Calculated properties

We ran r2SCAN+rVV10 on monoclinic Au2 Cu1 Ge1 P2 (space group #7) and found that its average volume per atom is 18.2 Å3/atom.

When trigonal Ag3 Bi3 Ni1 Sc1 (space group #156) is calculated with r2SCAN+rVV10, the average volume per atom is 22.7 Å3/atom.

We ran DFT-r2SCAN on orthorhombic La5 Mn3 N8 (space group #47) and found that its average volume per atom is 14.8 Å3/atom.

We ran r2SCAN+rVV10 on Lu2In3P5 (space group Pm) and found that its average volume per atom is 23.5 Å3/atom.

When monoclinic Au2 Ir1 O5 Pt2 (space group #6) is calculated with DFT-r2SCAN, the average volume per atom is 12.4 Å3/atom.

We ran DFT-r2SCAN on monoclinic Au2 F3 Ta1 (space group #12) and found that its average volume per atom is 16.7 Å3/atom.

When MgSiO3 (space group C2/m) is calculated with DFT-r2SCAN, the average volume per atom is 9.1 Å3/atom. In experiments on MgSiO3 (Pbca), the volume is 10.42 Å³/atom (diffraction).

When rhombohedral Ga1 Sn5 Sr1 (space group #160) is calculated with DFT-r2SCAN, the average volume per atom is 32.3 Å3/atom.